| compound | space group | system | measured | functional | result |
|---|---|---|---|---|---|
| L12 SnPt3 | - | - | - | PBEsol | elastic constant C44 79.46 GPa; Poisson's ratio (Hill average) 0.364; longitudinal speed of sound in a polycrystal 4.225 km/s; transverse speed of sound in a polycrystal 1.956 km/s; elastic Debye temperature 259.9 K |
| LuAg | Pm-3m | - | - | r2SCAN | elastic constant C44 42.98 GPa; Drude plasma energy (mean over directions) 5.645 eV; resistivity times mean free path, ρλ (mean over directions) 11.45 10⁻¹⁶ Ω m²; Poisson's ratio (Hill average) 0.306; longitudinal speed of sound in a polycrystal 3.498 km/s; transverse speed of sound in a polycrystal 1.848 km/s |
| Sn2CuPd | P-3m1 | - | - | PET-OMat-S (machine-learned potential) | elastic constant C44 43.69 GPa; Poisson's ratio (Hill average) 0.387; longitudinal speed of sound in a polycrystal 3.697 km/s; transverse speed of sound in a polycrystal 1.585 km/s; elastic Debye temperature 196.3 K |
| ZnLa | Pm-3m | - | - | PBEsol | elastic constant C44 39.36 GPa; Drude plasma energy (mean over directions) 5.065 eV; resistivity times mean free path, ρλ (mean over directions) 10.73 10⁻¹⁶ Ω m²; Poisson's ratio (Hill average) 0.280; longitudinal speed of sound in a polycrystal 3.621 km/s; transverse speed of sound in a polycrystal 2.003 km/s |
| MoSrS4 | I41/a | - | - | PET-OMAD-S (machine-learned potential) | elastic constant C44 14.75 GPa; Poisson's ratio (Hill average) 0.358; longitudinal speed of sound in a polycrystal 3.879 km/s; transverse speed of sound in a polycrystal 1.822 km/s; elastic Debye temperature 209.3 K |
| Ga2Li | Fm-3m | cell parameters taken from AuGa2 | - | PBEsol | elastic constant C44 1.22 GPa; Drude plasma energy (mean over directions) 8.901 eV; resistivity times mean free path, ρλ (mean over directions) 7.493 10⁻¹⁶ Ω m²; Poisson's ratio (Hill average) 0.478; longitudinal speed of sound in a polycrystal 2.419 km/s; transverse speed of sound in a polycrystal 0.493 km/s |
| Nb2Mo | P-3m1 | - | - | PET-MAD-S 1.6 (machine-learned potential) | elastic constant C44 47.81 GPa; Poisson's ratio (Hill average) 0.371; longitudinal speed of sound in a polycrystal 4.556 km/s; transverse speed of sound in a polycrystal 2.063 km/s; elastic Debye temperature 267.8 K |
| ordered GaP0.25As0.75 | P-43m | - | - | PBEsol | elastic constant C44 57.67 GPa; Poisson's ratio (Hill average) 0.241; Vickers hardness (empirical estimate) 6.867 GPa; longitudinal speed of sound in a polycrystal 5.145 km/s; transverse speed of sound in a polycrystal 3.004 km/s; elastic Debye temperature 353.9 K |
| RbO3I | R3m | - | - | MACE-MPA-0 (machine-learned potential) | elastic constant C44 11.32 GPa; Poisson's ratio (Hill average) 0.225; longitudinal speed of sound in a polycrystal 2.836 km/s; transverse speed of sound in a polycrystal 1.690 km/s; elastic Debye temperature 205.0 K |
| rock-salt ZrC | Fm-3m | - | C44 = 159 GPa (rock salt, single crystal), Poisson's ratio = 0.196 (cubic, 293 K, polycrystal average from single-crystal data), longitudinal speed of sound = 8.24 km/s (298 K) | PBEsol | elastic constant C44 156.8 GPa; Drude plasma energy (mean over directions) 3.211 eV; resistivity times mean free path, ρλ (mean over directions) 30.50 10⁻¹⁶ Ω m²; Poisson's ratio (Hill average) 0.208; longitudinal speed of sound in a polycrystal 8.320 km/s; transverse speed of sound in a polycrystal 5.051 km/s |
| luzonite Cu3AsS4 | - | - | Cu3AsS4 (phase not stated): longitudinal speed of sound = 5.5 km/s (298 K, ultrasound), transverse speed of sound = 3.3 km/s (298 K, ultrasound) | PBEsol | elastic constant C44 46.57 GPa; Poisson's ratio (Hill average) 0.325; longitudinal speed of sound in a polycrystal 5.308 km/s; transverse speed of sound in a polycrystal 2.702 km/s; elastic Debye temperature 345.4 K |
| NaI (sodium iodide) | Fm-3m | at a pressure of 2 GPa | NaI (NaCl structure, Fm-3m) at ambient pressure: Poisson's ratio = 0.272 (polycrystal, 298 K, Voigt-Reuss-Hill average of single-crystal constants, from single-crystal elastic constants), longitudinal speed of sound = 2.731 km/s (polycrystal, derived from elastic constants and density, VRH average), transverse speed of sound = 1.518 km/s (polycrystal, derived from elastic constants and density, VRH average); NaI (NaCl type, Fm-3m) at ambient pressure: C44 = 7.42 GPa (single crystal, 298 K); NaI (rocksalt, Fm-3m) at ambient pressure: Debye temperature = 164 K (calorimetric, low-temperature limit) | PBE | elastic constant C44 7.53 GPa; Poisson's ratio (Hill average) 0.300; longitudinal speed of sound in a polycrystal 3.135 km/s; transverse speed of sound in a polycrystal 1.676 km/s; elastic Debye temperature 176.6 K |
| Nb2TaCN2 | P-6m2 | - | - | PET-MAD-S 1.6 (machine-learned potential) | elastic constant C44 165.7 GPa; Poisson's ratio (Hill average) 0.204; longitudinal speed of sound in a polycrystal 7.220 km/s; transverse speed of sound in a polycrystal 4.403 km/s; elastic Debye temperature 649.1 K |
| akimotoite (magnesium metasilicate) | R-3 | at a pressure of 12 GPa | MgSiO3 (akimotoite, R-3) at ambient pressure: Poisson's ratio = 0.24; MgSiO3 (ilmenite structure, R-3) at ambient pressure: C44 = 106 GPa (298 K); MgSiO3 (ilmenite, R-3): transverse speed of sound = 5.9 km/s (298 K, VRH aggregate from single-crystal moduli); MgSiO3 (ilmenite, R-3) at ambient pressure: longitudinal speed of sound = 10.1 km/s (298 K, isotropic average from elastic moduli), Debye temperature = 943 K (298 K, from elastic constants, from room-temperature elastic moduli) | PET-OMAD-S (machine-learned potential) | elastic constant C44 127.4 GPa; Poisson's ratio (Hill average) 0.261; longitudinal speed of sound in a polycrystal 10.53 km/s; transverse speed of sound in a polycrystal 5.982 km/s; elastic Debye temperature 974.7 K |
| NiHfGe | F-43m | - | - | PBEsol | elastic constant C44 93.78 GPa; Poisson's ratio (Hill average) 0.260; longitudinal speed of sound in a polycrystal 5.135 km/s; transverse speed of sound in a polycrystal 2.923 km/s; elastic Debye temperature 382.9 K |
| VTa2N3 | P-6 | - | - | PBEsol | elastic constant C44 179.8 GPa; Drude plasma energy (mean over directions) 2.810 eV; Drude plasma energy (in the basal plane) 2.806 eV; Drude plasma energy (along c) 2.816 eV; resistivity times mean free path, ρλ (mean over directions) 30.96 10⁻¹⁶ Ω m²; resistivity times mean free path, ρλ (in the basal plane) 29.74 10⁻¹⁶ Ω m² |
| AlB2-type niobium diboride | - | - | Debye temperature = 846 K (polycrystal, calorimetric, low-temperature specific heat) | PET-OMAD-S (machine-learned potential) | elastic constant C44 219.7 GPa; highest zone-centre vibration of the computed cell 764.1 cm⁻¹; Poisson's ratio (Hill average) 0.207; longitudinal speed of sound in a polycrystal 8.462 km/s; transverse speed of sound in a polycrystal 5.145 km/s; elastic Debye temperature 810.2 K |
| SnNi2Ag | Fm-3m | - | - | PBEsol | elastic constant C44 83.42 GPa; Poisson's ratio (Hill average) 0.397 |
| Zn3V | Pm-3m | at a pressure of 4 GPa | - | PBEsol | elastic constant C44 108.3 GPa; Poisson's ratio (Hill average) 0.274; longitudinal speed of sound in a polycrystal 5.770 km/s; transverse speed of sound in a polycrystal 3.220 km/s; elastic Debye temperature 454.2 K |
| Ta2Nb3 | R-3m | - | Nb0.6Ta0.4 (alloy, Im-3m): Debye temperature = 260 K | PET-OMat-S (machine-learned potential) | elastic constant C44 29.93 GPa; Poisson's ratio (Hill average) 0.444; longitudinal speed of sound in a polycrystal 4.161 km/s; transverse speed of sound in a polycrystal 1.324 km/s; elastic Debye temperature 170.3 K |
| WHf2CN2 | P3m1 | - | - | PET-MAD-S 1.6 (machine-learned potential) | elastic constant C44 142.1 GPa; Poisson's ratio (Hill average) 0.230; longitudinal speed of sound in a polycrystal 6.033 km/s; transverse speed of sound in a polycrystal 3.571 km/s; elastic Debye temperature 523.4 K |
| Co2RuTa | P4/mmm | - | - | SevenNet-l3i5 (machine-learned potential) | elastic constant C44 59.61 GPa; Poisson's ratio (Hill average) 0.403; longitudinal speed of sound in a polycrystal 4.738 km/s; transverse speed of sound in a polycrystal 1.911 km/s; elastic Debye temperature 272.6 K |
| stishovite (silicon dioxide) | - | - | C44 = 252 GPa (stishovite (rutile structure), 298 K), Poisson's ratio = 0.217 (stishovite, 298 K, isotropic aggregate average from single-crystal elastic constants), longitudinal speed of sound = 11.78 km/s (stishovite, polycrystal, 298 K, ultrasonic interferometry), transverse speed of sound = 7.17 km/s (at room temperature, by ultrasonic measurement, on a sintered polycrystal), Debye temperature = 1217 K (stishovite, 298 K, from elastic constants, from room-temperature elastic moduli) | PET-OMAD-S (machine-learned potential) | elastic constant C44 236.2 GPa; Poisson's ratio (Hill average) 0.208; longitudinal speed of sound in a polycrystal 11.43 km/s; transverse speed of sound in a polycrystal 6.935 km/s; elastic Debye temperature 1147 K |
| 4H-carbon | - | - | C (diamond, Fd-3m): Poisson's ratio = 0.068 (isotropic-solid value), Vickers hardness = 10000 kgf/mm² (natural), longitudinal speed of sound = 18.2 km/s (298 K), transverse speed of sound = 12.8 km/s, Debye temperature = 2230 K | PET-OMAD-S (machine-learned potential) | elastic constant C44 437.9 GPa; Poisson's ratio (Hill average) 0.089; Vickers hardness (empirical estimate) 72.92 GPa; longitudinal speed of sound in a polycrystal 17.38 km/s; transverse speed of sound in a polycrystal 11.67 km/s; elastic Debye temperature 2134 K |
| Al3P2N | P3m1 | - | - | LDA | elastic constant C44 43.86 GPa; Poisson's ratio (Hill average) 0.296; Vickers hardness (empirical estimate) 7.613 GPa; longitudinal speed of sound in a polycrystal 8.121 km/s; transverse speed of sound in a polycrystal 4.373 km/s; elastic Debye temperature 571.3 K |
| rock salt magnesium sulphide | - | - | - | PBEsol | elastic constant C44 54.22 GPa; Poisson's ratio (Hill average) 0.216; longitudinal speed of sound in a polycrystal 7.503 km/s; transverse speed of sound in a polycrystal 4.517 km/s; elastic Debye temperature 574.2 K |
| hexagonal indium(III) nitride | - | - | Knoop hardness = 1140 kgf/mm², or 11.18 GPa (wurtzite), Debye temperature = 660 K (298 K); InN (P63mc): C44 = 55 GPa (film, grazing-incidence inelastic x-ray scattering) | PBEsol | elastic constant C44 48.16 GPa; Poisson's ratio (Hill average) 0.324; Vickers hardness (empirical estimate) 8.178 GPa; longitudinal speed of sound in a polycrystal 5.477 km/s; transverse speed of sound in a polycrystal 2.792 km/s; elastic Debye temperature 374.4 K |
| NaCl-type titanium monoboride | - | - | TiB (Pnma): Debye temperature = 662 K (calorimetric, traces of TiB2, low-temperature specific heat) | LDA | elastic constant C44 45.44 GPa; Poisson's ratio (Hill average) 0.307; longitudinal speed of sound in a polycrystal 8.414 km/s; transverse speed of sound in a polycrystal 4.442 km/s; elastic Debye temperature 663.5 K |
| TaWN | P3m1 | - | - | PET-OMat-S (machine-learned potential) | elastic constant C44 31.20 GPa; Poisson's ratio (Hill average) 0.440; longitudinal speed of sound in a polycrystal 4.384 km/s; transverse speed of sound in a polycrystal 1.434 km/s; elastic Debye temperature 206.8 K |
| hcp cadmium metal | - | - | C44 = 19.85 GPa (hcp, single crystal, 300 K, adiabatic), Poisson's ratio = 0.3 (polycrystal, 295 K), longitudinal speed of sound = 2.8 km/s, transverse speed of sound = 1.5 km/s (polycrystal, 293 K), Debye temperature = 172 K (calorimetric, specific heat) | PET-OMat-S (machine-learned potential) | elastic constant C44 7.92 GPa; Poisson's ratio (Hill average) 0.408; longitudinal speed of sound in a polycrystal 2.513 km/s; transverse speed of sound in a polycrystal 0.989 km/s; elastic Debye temperature 117.9 K |
| rock salt lanthanum monoselenide | - | - | - | PBEsol | elastic constant C44 16.62 GPa; Drude plasma energy (mean over directions) 5.511 eV; resistivity times mean free path, ρλ (mean over directions) 11.69 10⁻¹⁶ Ω m²; Poisson's ratio (Hill average) 0.304; longitudinal speed of sound in a polycrystal 4.328 km/s; transverse speed of sound in a polycrystal 2.295 km/s |
| KLiS | P4/nmm | - | - | PBEsol | elastic constant C44 16.20 GPa; highest zone-centre vibration of the computed cell 410.5 cm⁻¹; Poisson's ratio (Hill average) 0.241; longitudinal speed of sound in a polycrystal 5.219 km/s; transverse speed of sound in a polycrystal 3.049 km/s; elastic Debye temperature 364.8 K |